BaHfP2 (space group P4/nmm) | r2SCAN | calculated VBM–CBM gap: 0.00 eV
tetragonal P4 Rh2 Sr1 (space group I4/mmm, no. 139) | r2SCAN | calculated VBM–CBM gap: 0.00 eV
triclinic Ca1 N31 Pm31 S1 (space group P-1, no. 2) | HSE06 (remark: 4f levels left out) | calculated VBM–CBM gap: 0.74 eV
Sr4Ru3O12 (space group R-3) | r2SCAN | calculated VBM–CBM gap: 0.00 eV
tetragonal Al1 Au1 Te2 (space group I-42d, no. 122) | HSE06 | calculated VBM–CBM gap: 1.16 eV
thenardite-type Ag2SO4 | HSE06 | calculated VBM–CBM gap: 3.01 eV [measured: optical gap 3.86 eV (at room temperature, by diffuse reflectance, on a polycrystalline sample)]
triclinic Be7 Cu15 Ge8 Rb1 Te32 Zn1 (space group P1, no. 1) | HSEsol | calculated VBM–CBM gap: 0.55 eV
orthorhombic F2 Ga1 H5 N2 (space group Aem2, no. 39) | r2SCAN+rVV10 | calculated VBM–CBM gap: 4.49 eV
orthorhombic Be1 Ge1 N2 (space group Pmc2_1, no. 26) | DD-RSH-CAM with spin-orbit coupling | calculated VBM–CBM gap: 5.47 eV [measured: band gap 4.9 eV (powder, diffuse reflectance)]
tetragonal H1 O2 Y1 (space group I4/m, no. 87) | HSE06 | calculated VBM–CBM gap: 4.68 eV
Pd6InBi11 (space group C2) | r2SCAN | calculated VBM–CBM gap: 0.00 eV
rhombohedral Al1 Ge1 Te1 (space group R-3m, no. 166) | HSE06 | calculated VBM–CBM gap: 1.28 eV
hexagonal As2 Ge1 Te4 (space group P6_3mc, no. 186) | rev-vdW-DF2 | calculated VBM–CBM gap: 0.00 eV
monoclinic O6 Ru1 Sr2 Tl1 (space group P2_1/c, no. 14) | r2SCAN | calculated VBM–CBM gap: 0.99 eV
rhombohedral Ca1 I1 P1 Sr1 (space group R3m, no. 160) | HSE06+D3 | calculated VBM–CBM gap: 2.20 eV
Cs6KBi3F20 (space group Fmm2) | r2SCAN+rVV10 | calculated VBM–CBM gap: 1.01 eV